wurtz-stannite Ag₂CdSiS₄, (010) biaxial strain, ε = +1.2%
functional: DD-PBE0
calculated energy band gap: 2.33 eV
experimental value: unstrained Ag2CdSiS4 (Pmn21): band gap 2.56 eV (powder, diffuse reflectance)